Simulation summary

crystal & symmetry & measured & functional & result \\
\hline
AuReO4 & P3121 & - & HSE06 & calculated E_g^dir 3.79 eV \\
RbBaLuF₆ & P312, No. 149 & - & HSE06 & calculated E_g^dir 8.28 eV \\
BaVO3F & Pnma & - & HSE06 & calculated E_g^dir 4.59 eV \\
Cd₂ZnTeO₆ & R3, No. 146 & - & HSE06 & calculated E_g^dir 2.67 eV; theoretical density 6.91 g/cc; signed distance to the hull of all other phases (positive above) 27 meV/atom \\
Lu₂CI₂ & P3̄m1, No. 164 & - & HSE06 & calculated E_g^dir 1.79 eV \\
MoSe₂ (molybdenum diselenide) & P6₃/mmc, No. 194 & smallest direct gap 1.54 eV (spectroscopic ellipsometry), band gap 1.1 eV (2H, indirect), density 6.9 g/cm³ & HSE06+D3 & calculated E_g^dir 2.01 eV; calculated band gap with SOC 1.11 eV; theoretical density 7.47 g/cc; signed distance to the hull of all other phases (positive above) -248 meV/atom \\
PbBeSiO₄ & Cc, No. 9 & - & HSE06 & calculated E_g^dir 5.40 eV \\
Al2O2Se & Cmc21 & - & HSE06 & calculated E_g^dir 3.06 eV \\